DFT results

C16H4I4N4 (P-1) was studied in DFT-LDA, where its theoretical minimum vertical band gap equals 1.453 eV.
YAlN2 (No. 12) was studied in HSE, where its theoretical minimum vertical band gap equals 2.651 eV.
TlZnI3 (No. 12) was studied in HSE, where its theoretical minimum vertical band gap equals 3.753 eV and its 50th-percentile optical transition energy equals 6.268 eV.
CaTiPb2O6 (No. 99) (under biaxial strain of -0.75% in the (001) plane) was studied in GW (G0W0@PBE), where its theoretical minimum vertical band gap equals 2.510 eV.
C18H12 (No. 15) (at p = 2 GPa) was studied in DFT-LDA, where its theoretical minimum vertical band gap equals 2.311 eV. In the lab, C18H12 (C2/c) at ambient pressure shows an optical gap of 3.3 eV (20 K, transmission EELS).
Pb9Sb8S21 (C2/c) (+3.38% shear strain between [100] and [010]) was studied in HSE, where its theoretical minimum vertical band gap equals 2.285 eV, its ΔE vs. the undeformed cell equals 1.872 meV per atom and its shear stress equals 0.654 GPa. Experiment gives unstrained Pb9Sb8S21 (semseyite, C2/c) a band gap of 1.5 eV.
Within HSE, Cu2ZnSiS2Se2 (No. 42) (at p = 8 GPa) is found to have a theoretical minimum vertical band gap of 2.377 eV and a hole conductivity effective mass (directional harmonic mean) of 0.462 m_e.
Within HSE, rhombohedral BiAlO3 (under biaxial strain of -0.5% in the (11-20) plane) is found to have a theoretical minimum vertical band gap of 4.140 eV.
brookite TiO2 (+1.5% [100] uniaxial strain) was studied in B3PW91, where its theoretical minimum vertical band gap equals 4.022 eV. Measurements on unstrained TiO2 (brookite, Pbca) find a band gap of 3.1 eV.
Within HSE, Ga3Al5Sb7As (No. 160) is found to have a theoretical minimum vertical band gap of 0.812 eV.
Within r²SCAN, Cd3HgZn4Se8 (No. 160) is found to have a theoretical minimum vertical band gap of 0.621 eV.
Within DD-r2SCANH, C6H9N5Pd (No. 2) (at p = 4 GPa) is found to have a theoretical minimum vertical band gap of 5.817 eV.